DFT results

We ran DFT-r2SCAN on Fe3 Ni8 Pt1 (Pmmm, #47) and found that its N(E) within ~0.4 eV of EF is 0.605 states/eV per atom, its spin polarization around the Fermi energy is -50.89 % and its max. atomic spin moment ms is 3.251 μB.

When Pb1 V3 (P6_3/mmc, #194) (+1% (0001) biaxial strain, out-of-plane dimension fixed) is calculated with DFT-r2SCAN, the N(E) within ~0.2 eV of EF is 1.151 states/eV per atom, the strain energy per atom is 2.500 meV per atom and the mean in-plane stress σ∥ (positive = tensile) is 2.668 GPa.

When ordered Al2CTe0.5Se0.5 (R3m, #160) is calculated with r²SCAN+D3(BJ), the cell volume per atom is 17.7 A^3/atom.

When Ge1 Si2 (C2/m, #12) (-3% isotropic strain within the (001) plane) is calculated with DFT-PBEsol, the distance from germanium to the furthest atom in its first coordination sphere is 2.414 Å and the relative change in the (001) interplanar spacing is 2.037 %.

When Al1 As2 In2 Sb1 (P3m1, #156) (-1.6% isotropic strain within the (0001) plane) is calculated with DFT-PBEsol, the unit-cell parameter a is 4.242 Å, the unit-cell parameter c is 10.69 Å, the ρ_calc is 5.265 g/cm3, the average nearest-neighbor distance is 2.571 Å, the shortest bond length from As to its first coordination sphere is 2.454 Å and the distance from arsenic to the furthest atom in its first coordination sphere is 2.630 Å.

We ran optB88-vdW on Si2 Sr1 (I4/mmm, #139) and found that its cell volume per atom is 28.6 A^3/atom. When Si2 Sr1 (P4132) is measured, the volume is 23.26 Å³/atom (diffraction).

When ordered Ga0.2Al0.8Sb (I-4, #82) is calculated with AM05 (remark: doubtful: it includes the strain energy of another functional's geometry), the formation energy from the elements is -0.11 eV/atom.

When Pb1 Se2 Sn1 (R-3m, #166) is calculated with DFT-PBE, the ρ_calc is 6.979 g/cm3, the average nearest-neighbor distance is 3.049 Å, the unit-cell parameter a is 4.333 Å, the unit-cell parameter c is 21.24 Å and the average nearest-neighbor distance at the 6-coordinate Se site is 3.065 Å.

We ran HSE06@PBE on ordered Ga0.25Al0.75N (P-43m, #215) (+1.6% (001) biaxial strain, out-of-plane dimension fixed) and found that its calculated bandgap energy is 4.50 eV. Experimentally, Ga0.25Al0.75N (alloy, wurtzite, P63mc) has a band gap of 5.25 eV (film, 300 K, deep-UV photoluminescence).

When Cl1 Nd1 O1 (Cmme, #67) (uniaxially strained by -2% along [100]) is calculated with DFT-PBE, the cell volume per atom is 18.5 A^3/atom. In experiments on unstrained Cl1 Nd1 O1 (P4/nmm), the volume is 18.25 Å³/atom (diffraction).

When ordered TiNiGe0.25Si0.75 (Pm, #6) is calculated with DFT-r2SCAN (remark: doubtful: it includes the strain energy of another functional's geometry), the formation energy from the elements is -0.83 eV/atom.

We ran r²SCAN+rVV10 on ordered HfSn0.5Ge0.5O4 (Immm, #71) (-2.4% isotropic strain within the (001) plane) and found that its average electron effective mass is 0.41 m_e.

When fcc Fe (Fm-3m) is calculated with PET-OMat-S (machine-learned potential) (remark: not the ground state), the polycrystalline P-wave velocity is 5.156 km s⁻¹, the isotropic aggregate VS is 3.328 km s⁻¹ and the elastic-constant Debye temperature TD is 499.3 K. When Fe (Im-3m) is measured, the longitudinal speed of sound is 5960 m/s (298 K, Armco iron) and the transverse speed of sound is 3224 m/s (293 K, soft iron). When Fe (α, Im-3m) is measured, the Debye temperature is 470 K (bulk).

When C3 Nb3 Y1 (P-6m2, #187) is calculated with PET-OMAD-S (machine-learned potential) (remark: doubtful: it relaxed to a cell whose proportions differ from the given one's by over 8%), the softest optical mode frequency at q = 0 (negative if unstable) is -37.40 cm^-1.

When Mn3 Si8 Ti3 (Pmm2, #25) is calculated with DFT-PBE, the cell volume per atom is 13.7 A^3/atom.

We ran DFT-PBE on 2H-SiC (P6_3mc, #186) (remark: doubtful: it includes the strain energy of another functional's geometry) and found that its formation energy from the elements is -0.27 eV/atom. In experiments on SiC (phase not stated), the formation enthalpy is -65.3 kJ/mol (298 K, marked uncertain).

We ran MACE-MPA-0 (machine-learned potential) on Ge1 O6 Zn5 (P3m1, #156) and found that its cell volume per atom is 13.1 A^3/atom.

We ran DFT-PBE on K1 La1 O6 Zr2 (I-42m, #121) (+0.8% isotropic strain within the (001) plane) and found that its unit-cell parameter a is 5.826 Å, its unit-cell parameter c is 8.414 Å, its ρ_calc is 5.308 g/cm3, its average nearest-neighbor distance is 2.218 Å, its shortest bond length from Zr to its first coordination sphere is 2.103 Å and its distance from zirconium to the furthest atom in its first coordination sphere is 2.127 Å.

We ran DFT-PBEsol on a two-dimensional crystal of Ge1 O1 (remark: without LO-TO splitting) and found that its maximum zone-center phonon frequency (no LO-TO splitting) is 573 cm^-1.

When Bi2 Dy1 F1 O4 (P4/mmm, #123) is calculated with SevenNet-l3i5 (machine-learned potential), the softest optical mode frequency at q = 0 (negative if unstable) is -64.44 cm^-1.

We ran DFT (LDA) on Hf1 Pt1 S4 (P2/m, #10) (uniaxial ε_[001] = -4.5%, ε⊥ = 0) and found that its direction-averaged hole mass mh (harmonic mean) is 0.461 m_e, its strain energy per atom is 14.63 meV per atom and its longitudinal stress in uniaxial tension (+) or compression (−) is -5.528 GPa.

When ordered Ga0.75In0.25Sb (P-43m, #215) is calculated with PET-OMAD-S (machine-learned potential) (remark: without LO-TO splitting), the maximum zone-center phonon frequency (no LO-TO splitting) is 206 cm^-1.

When Ba1 O3 Sr2 (P-3m1, #164) (uniaxially strained by -2% along [0001]) is calculated with rigid-ion Morse (force field) (remark: without LO-TO splitting), the maximum zone-center phonon frequency (no LO-TO splitting) is 454 cm^-1.

We ran SevenNet-0 (machine-learned potential) on Cd1 Na1 Sb1 (Pnma, #62) (-1.2% isotropic strain within the (100) plane) and found that its cell volume per atom is 27.8 A^3/atom.

We ran PW91 on CaSrSn2O6 (Fm-3m) and found that its compression modulus is 150 GPa.

When ordered Sc0.75In0.25N (Pm-3m, #221) is calculated with DFT-r2SCAN, the cell volume per atom is 11.8 A^3/atom.

We ran GFN1-xTB (tight binding) on Ge4 Pb1 Si2 Sn1 (I-4, #82) (+2% (001) biaxial strain, out-of-plane dimension fixed) and found that its strain energy per atom is 8.990 meV per atom and its mean in-plane stress σ∥ (positive = tensile) is 2.649 GPa.

We ran DFT-PBEsol on Ba3Zr2NbO9 (P4/mmm) and found that its ρ_calc is 6.456 g/cm3, its average nearest-neighbor distance is 2.231 Å, its unit-cell parameter a is 4.143 Å, its unit-cell parameter c is 12.46 Å and its average nearest-neighbor distance at the 6-coordinate Nb site is 2.052 Å.

We ran DFT-PBE on a two-dimensional crystal of Mo1 S2 (-2% in-plane biaxial strain) and found that its work function is 5.65 eV.

We ran DFT (LDA) on Ag2 As2 Ce1 (P-3m1, #164) (-0.5% isotropic strain within the (10-10) plane) and found that its calculated bandgap energy is 0.37 eV.

When half-Heusler ScNiSb (F-43m, #216) is calculated with PBEsol+U, the shear modulus (VRH average) is 70.16 GPa, the aggregate Young's modulus Y (VRH) is 175.0 GPa, the elastic stiffness constant C11 is 218.0 GPa, the elastic stiffness constant C12 is 63.95 GPa, the elastic stiffness constant C44 is 65.92 GPa and the Voigt-Reuss-Hill Poisson ratio ν_VRH is 0.247.

We ran BLYP on Pd1 Pt1 Si2 (Pmn2_1, #31) (-1% isotropic strain within the (001) plane) and found that its calculated bandgap energy is 0.00 eV.